When CZr2 (R-3m) is calculated with r²SCAN, the DOS within ~0.2 eV of EF is 0.523 states/eV per atom and the mean Fermi speed is 3.995 10⁵ m/s.
We ran r²SCAN on YIn3Te4 (I422) and found that its DOS within ~0.2 eV of EF is 0.396 states/eV per atom.
We ran GGA-PBE on α-Ti (P6_3/mmc) and found that its DOS within ~0.2 eV of EF is 1.092 states/eV per atom, its mean Fermi speed is 2.717 10⁵ m/s and its energy relative to the body-centred cubic (bcc) structure is -110.4 meV atom⁻¹.
We ran revPBE on NbN (P63mc) and found that its DOS within ~0.2 eV of EF is 0.300 states/eV per atom and its mean Fermi speed is 3.148 10⁵ m/s.
We ran GGA-PBE on BiO6Pb2Ti (Fm-3m) (4 GPa) and found that its DOS within ~0.2 eV of EF is 0.201 states/eV per atom.
We ran r²SCAN on AlMoN (P4/nmm) (in the NbAlN lattice) and found that its DOS within ~0.2 eV of EF is 0.511 states/eV per atom.
We ran LDA on Se2TaTe2W (P-6m2) ((0001) in-plane biaxial strain of +1.5%, no out-of-plane cell relaxation) and found that its DOS within ~0.2 eV of EF is 0.783 states/eV per atom.
We ran LAK on HfMoN2 (P-6m2) and found that its DOS within ~0.2 eV of EF is 0.215 states/eV per atom and its mean Fermi speed is 2.035 10⁵ m/s.
When LaO6V2Y (P-3m1) is calculated with GGA-PBEsol, the DOS within ~0.2 eV of EF is 0.450 states/eV per atom, the spin polarization ratio near the Fermi energy is 63.41 % and the largest local magnetic moment (spin contribution) is 1.279 Bohr magnetons.
When GeNbSi3Ti3 (Pm) is calculated with LAK, the DOS within ~0.2 eV of EF is 0.514 states/eV per atom.
We ran r²SCAN on beta-Co and found that its DOS within ~0.2 eV of EF is 0.646 states/eV per atom, its mean Fermi speed is 5.394 10⁵ m/s, its spin polarization ratio near the Fermi energy is -60.75 % and its largest local magnetic moment (spin contribution) is 1.875 Bohr magnetons. Measurements on Co (cubic close-packed (fcc), nanocrystalline, Fm-3m) find an ordered moment of 1.8 μB (film, 21.6 nm, for Co, 300 K, SQUID magnetometry).
We ran LAK on TaNb2 (Fmmm) (-0.8% biaxial strain in the (001) plane) and found that its DOS within ~0.2 eV of EF is 1.306 states/eV per atom and its mean Fermi speed is 5.000 10⁵ m/s.